TM gives Au2AgZn (space group P4/mmm) a calculated energy gap of 0.00 eV.
In experiments on AuSb2 (Pa-3), the band gap is 0 eV (a metal, no gap). HSE06 predicts that AuSb2 (space group Pnnm) has a calculated energy gap of 0.00 eV.
SOGGA predicts that VRuNi2 (space group P4/mmm) has a calculated energy gap of 0.00 eV.
HSE12s gives tetragonal YCoZnAl2 (space group I4mm) a calculated energy gap of 0.00 eV.
In experiments on Mg2SiO4 (forsterite, Pnma), the band gap is 8.7 eV (300 K, normal-incidence specular reflectance). DSH gives Mg2SiO4 (space group P-3m1) a calculated energy gap of 8.82 eV.
Experimentally, ZrAl3 (tetragonal, I4/mmm) has a band gap of 0 eV (a metal, no gap). HSEsol predicts that ZrAl3 (space group R-3m) has a calculated energy gap of 0.00 eV.
DD-r2SCANH gives triclinic GaPOS3 (space group P1) a calculated energy gap of 4.95 eV.
When V2O5 (Pmmn) is measured, the optical gap is 2.31 eV (powder, diffuse reflectance). rVV10 predicts that beta-V2O5 (space group P21/m) has a calculated energy gap of 1.45 eV.
RS-DDH gives monoclinic Ag2B2TeS2Se (space group C2) ((001) in-plane biaxial strain of +3.6%, no out-of-plane cell relaxation) a calculated energy gap of 2.02 eV.
Experiment gives unstrained SnS (alpha-SnS, orthorhombic Pnma) a band gap of 1.05 eV. RS-DDH predicts that orthorhombic SnS (space group Pnma) (under uniaxial strain of -1.2% in the [001] direction) has a calculated energy gap of 0.79 eV.
HSE06 predicts that Cd2SSe (space group R3m) has a calculated energy gap of 1.65 eV.
PBEsol gives monoclinic In3GaP2Sb2 (space group C2) ((100) in-plane biaxial strain of +3%, no out-of-plane cell relaxation) a calculated energy gap of 0.00 eV.